Calculated properties

formula  symmetry  method  cell volume per atom [Å³ per atom]  experimental value
Hf2O8ScTa  Immm  PBE0  12  -
Cs2S  P-3m1  HSE06+D3  42  Cs2S (Pnma): volume = 39.93 Å³/atom (diffraction)